compound, space group, theory, result, experiment
VS, P63mc, PBE, volume 13.5 Å³/atom, VS (P63/mmc): volume 14.21 Å³/atom (diffraction)
VReAs2 (vanadium rhenium arsenide), No. 11, r2SCAN, formation energy -0.25 eV/atom, -